Simulation summary

formula & space group & case & functional & remark & result & experiment \\
\hline
K$_{8}$SeS$_{3}$ & #221 & - & revPBE & - & electron effective mass 0.37 mₑ & - \\
cubic potassium tantalate & - & biaxial ε$_{∥}$ = -1%, (001) plane & PBE & - & theoretical minimum vertical band gap 2.755 eV & unstrained KTaO3 (Pm-3m): smallest direct gap = 4.35 eV (single crystal, spectroscopic ellipsometry) \\
ZnNi2O4 & Imma & -0.75% uniaxial strain along [100] & MACE-MPA-0 (machine-learned potential) & - & average volume per atom 10 A^3/atom & - \\
hcp Co & P63/mmc & -0.8% biaxial strain in the (0001) plane & PW91 & - & theoretical energy gap 0.0 eV & unstrained Co (P63/mmc): band gap = 0 eV (a metal, no gap) \\
ScAlSi$_{2}$O$_{7}$ & #5 & - & PBE & - & lowest optical-branch frequency at the BZ center (negative for an imaginary mode) 110.0 cm^-1 & - \\
GaAl2Sb3 & Imm2 & +2% uniaxial strain along [010], other dimensions held & AM05 & - & theoretical minimum vertical band gap 0.589 eV & - \\
NaCaBO3 & C2/c & - & SevenNet-l3i5+D3(BJ) (machine-learned potential) & - & ΔE$_{f}$ -2.6 eV atom⁻¹ & - \\
Cd$_{3}$BiNAs$_{2}$ & #187 & under 6 GPa & r²SCAN & - & ΔV/V -8.123 % & - \\
AlBNAs & #187 & - & PBE+D3(BJ) & doubtful & orientationally averaged electronic relative permittivity ε$_{r}$,∞ 9.672 & - \\
GaInAsSb & #156 & - & PBEsol & - & ΔE$_{f}$ -0.2 eV atom⁻¹ & - \\
Mn$_{2}$PtPd$_{5}$ & #123 & - & r²SCAN & - & theoretical density 11.65 g/cm³; average nearest-neighbor distance 2.762 Å; unit cell dimension a 3.908 Å; lattice constant c 7.807 Å; mean bond length between the Pd site and its 12 nearest neighbours 2.763 Å & - \\
Pt3PdSi4 & Pm & -1% biaxial strain in the (010) plane & PBEsol & - & average volume per atom 15 A^3/atom & - \\